DFT results

When the Sr₂MgSe₃(100) surface in Cmc2₁ is calculated with r2SCAN+rVV10, the surface energy σ is 0.48 J m-2.

We ran TASK on LuAlO₃ in P2₁/m and found that its calculated energy difference ΔE_g between the smallest direct and fundamental band gaps in TASK is 0.08 eV.

We ran r²SCAN on Mg₉Co₃Ga₄O₉ in P4/mmm and found that its E_form is -2.12 eV atom⁻¹.

We ran PBEsol on LiZrNbN3 in Cmcm and found that its D_calc is 6.09 g cm⁻³, its energy relative to competing phases is 60 meV per atom and its electronic density of states at the Fermi level N(E_F) is 0.21 per eV per atom.

We ran r2SCAN+rVV10 on orthorhombic Ru₂Si₃ and found that its magnetic moment is 0.00 μ_B/atom.

We ran r²SCAN on YTiGe in I4/mmm and found that its atomic volume is 21.2 Å^3/atom. In the lab, YTiGe (I4/mmm) shows a volume of 20.85 Å³/atom (diffraction).

When Ti2P3 in R-3m is calculated with r²SCAN, the magnetic moment is 0.00 μ_B/atom.

We ran r²SCAN on Rb₃TlSn₄O₆ in R3 and found that its D_calc is 5.30 g cm⁻³, its energy relative to competing phases is 36 meV per atom and its cohesive energy is 3.87 eV atom⁻¹.